Calculated properties

At the PBE+D3 level, Sb substituting for Te in Zn2SeTe in P-4m2 (1 in 8) shows a computed widest band gap in the vicinity of the Fermi level of 0.778 eV and a computed energy of the lowest unoccupied state relative to the highest occupied state of 0.000 eV. Measurements on undoped ZnSe0.5Te0.5 (alloy, F-43m) find a band gap of 2.3 eV.
According to rev-vdW-DF2, a free-standing 2D crystal of 2H-WSSe (3-layer slab) (remark: doubtful) has a CBM effective mass of 0.62 m₀.
At the rev-vdW-DF2 level, Al at the Si position (Al_{Si}) in magnesium metasilicate in C2/m, No. 12 (Al doping level: 16.7%) shows a net spin magnetization integrated over the cell of 1 Bohr magnetons and a largest atomic spin magnetic moment of 0.347 Bohr magnetons.
According to DFT (LDA), the (010) surface of In2AlPAs2 in Cm (4.2 Å film) has an ionization potential (IP) of 5.53 eV.
At the AM05 level, Fe₅PtNi₄ in Pmmm, No. 47 shows a computed VBM–CBM gap of 0.00 eV.
At the DFT-PBE level, the (0 1 0) face of NbWMo in Fmm2, No. 42 (9.0 Å thick) shows an electron work function of 4.73 eV.
According to LAK, a neutral C interstitial defect (Cᵢ) in TaW₃Si₈ in P4/mmm, No. 123 (supercell size: 24 atoms, reference: pure elements) (remark: doubtful: it includes the strain energy of another functional's geometry) has a defect formation energy of 4.24 eV.
At the PET-OMAD-S (machine-learned potential) level, MgCdZnTe₃ in P6₃mc, No. 186 shows a bulk elastic modulus of 40 GPa.
At the HSE06@PBE level, the (1 0 0) face of tetragonal hafnium oxide (3.6 Å thick) shows a computed E_g (direct) of 5.664 eV. Experimentally, bulk HfO2 (phase not stated) has a smallest direct gap of 5.9 eV.
At the DFT-r2SCAN level, the (1 0 0) face of In₂AlSb₃ in I4̄m2, No. 119 (9.2 Å thick) shows a surface energy σ of 0.49 J/m².
According to DFT-PBEsol, N at the O position (N_{O}) in α-lithium iodate (N doping level: 16.7%) has a net spin magnetization integrated over the cell of 1 Bohr magnetons and a largest atomic spin magnetic moment of 0.523 Bohr magnetons.
At the HSE06@PBE level, a sheet of Ge2SSe in Pmc21 (1 layer) shows a computed VBM–CBM gap of 1.83 eV. As measured, bulk Ge2SSe (alloy, Pnma) has a band gap of 1.38 eV (polarised absorption and photoreflectance).
At the PBE+D3(BJ) level, Sn₃S₅Se in Cm, No. 8 shows a mean interlayer spacing ⟨d⟩ of 5.852 angstrom.
At the DFT (LDA) level, CuSnS₂ in P4mm, No. 99 shows an electronic DOS in a window of about ±0.2 eV centered on the Fermi energy of 0.362 states/eV per atom and a mean Fermi speed of 5.899 10⁵ m/s.
At the PBE+D3(BJ) level, a free-standing 2D crystal of ScSbSe₂Te in R3m, No. 160 (3-layer slab) shows a ⟨d_NN⟩ of 2.795 angstrom, a thickness d from the bottommost to the topmost atom of 25.95 angstrom and a mean interlayer spacing ⟨d⟩ of 9.614 angstrom.
According to PBEsol+D3, a neutral O monovacancy (V_{O}) in quartz-type germanium dioxide (27 atoms per supercell) has a computed widest band gap in the vicinity of the Fermi level of 2.677 eV and a computed energy of the lowest unoccupied state relative to the highest occupied state of 2.677 eV. Experiment gives undoped GeO2 (hexagonal, quartz type, P3121) a band gap of 6.6 eV.
According to DFT-r2SCAN, In substituting for Pb in TiPb2S6 in P-3m1 (1 in 8) (remark: doubtful) has a net spin magnetization integrated over the cell of 0.007 Bohr magnetons and a largest atomic spin magnetic moment of 0.000 Bohr magnetons.
At the DFT-r2SCAN level, the (101̄0) face of anti-CdI2-type dititanium oxide in P3̄m1, No. 164 (7.7 Å thick) shows an electronic DOS in a window of about ±0.2 eV centered on the Fermi energy of 1.454 states/eV per atom.
According to vdW-DF2, HfSTe in P6̄m2, No. 187 has an electronic DOS in a window of about ±0.4 eV centered on the Fermi energy of 0.555 states/eV per atom.
According to PBE+D3, Na3Ba2SrP3 in Amm2 (remark: doubtful: the cell isn't fully relaxed) has an E_form of -0.85 eV per atom.
At the DFT-PBE level, YNbPd in I4mm, No. 107 shows an electronic DOS in a window of about ±0.2 eV centered on the Fermi energy of 0.878 states/eV per atom and a mean Fermi speed of 2.630 10⁵ m/s.
According to DFT-PBEsol, a (11-20) film of CaAl2Si2 (about 8 Å thick, with Y for the outermost Ca) has an electron work function of 3.98 eV.
According to DFT (LDA), a neutral Si-on-Ge antisite in GeSi4 in R-3m (30-atom cell, Ge-rich) (remark: doubtful: it includes the strain energy of another functional's geometry) has a defect formation energy of 0.01 eV.
At the DFT-r2SCAN level, RuNi₂Al₃ in Cmmm, No. 65 shows a cell volume per atom of 12.3 Å3/atom.